Within GGA-PBE, WMo2 (space group Fmmm) is found to have a lattice constant a of 3.168 Å, a lattice constant b of 4.482 Å, a lattice constant c of 13.43 Å, a density of 13.09 g/cm³, a mean distance to the nearest neighbour of 2.738 Å and a shortest distance between two atoms of 2.735 Å.
Within GGA-PBEsol, Ga1 P1 S1 Zn1 (space group R3m) is found to have a lattice constant a of 3.818 Å, a lattice constant c of 18.74 Å, a density of 4.171 g/cm³, a mean distance to the nearest neighbour of 2.331 Å and a shortest distance between two atoms of 2.328 Å.
C2 Ge1 Pb3 (space group P3m1) was studied in r2SCAN meta-GGA, where its lattice constant a equals 3.956 Å and its lattice constant c equals 10.12 Å.
L12 NbCo3 (space group Pm-3m) was studied in GGA-PBEsol, where its lattice constant a equals 3.590 Å, its density equals 9.676 g/cm³, its mean distance to the nearest neighbour equals 2.539 Å and its shortest distance between two atoms equals 2.539 Å.
Within GGA-PBEsol, hafnium titanium nitride (Hf2TiN3) (space group Immm) is found to have a lattice constant a of 3.125 Å, a lattice constant b of 4.412 Å, a lattice constant c of 9.353 Å, a density of 11.51 g/cm³, a mean distance to the nearest neighbour of 2.193 Å and a shortest distance between two atoms of 2.192 Å.
HfZrO4 (HZO) (space group I-4m2) was studied in GGA-PBEsol, where its lattice constant a equals 3.993 Å and its lattice constant c equals 10.58 Å.
Sb_Si in MnSiN2 (manganese silicon nitride) (space group Pna2_1) (1-in-8 replacement) was studied in r2SCAN meta-GGA, where its lattice constant a equals 5.277 Å, its lattice constant b equals 6.523 Å, its lattice constant c equals 5.162 Å, its mean distance from the doped site to its 4 nearest neighbours equals 2.073 Å and its change in volume per atom equals 3.754 %.
Within GGA-PBEsol, magnesium zinc oxide (Mg3Zn5O8) (space group Pm) is found to have a lattice constant a of 7.639 Å, a lattice constant b of 3.262 Å and a lattice constant c of 7.639 Å.
Si_P (next to 2 Al and 2 Ga) in gallium aluminum phosphide (GaAl2P3) (space group Imm2) (1-in-15 replacement) was studied in GGA-PBEsol, where its lattice constant a equals 3.871 Å, its lattice constant b equals 11.58 Å, its lattice constant c equals 5.491 Å, its mean distance from the doped site to its 4 nearest neighbours equals 2.400 Å and its change in volume per atom equals 0.745 %.
In_Mg (site 1 of 2) in magnesium zinc oxide (MgZnO2) (space group P3m1) (1-in-8 replacement) was studied in GGA-PBE, where its lattice constant a equals 3.329 Å, its lattice constant c equals 10.52 Å, its mean distance from the doped site to its 4 nearest neighbours equals 2.127 Å and its change in volume per atom equals 2.751 %.
Ag1 La3 S7 Si1 (space group P6_3) was studied in r2SCAN meta-GGA, where its lattice constant a equals 10.49 Å and its lattice constant c equals 5.816 Å. Measurements on it find a = 10.39 Å (hexagonal).
α-zinc orthovanadate was studied in GGA-PBE, where its lattice constant a equals 6.173 Å, its lattice constant b equals 11.71 Å and its lattice constant c equals 8.347 Å. In the lab, it shows a = 6.088, b = 11.489, c = 8.28 Å (single crystal, single-crystal X-ray diffraction, on the paper's own axes).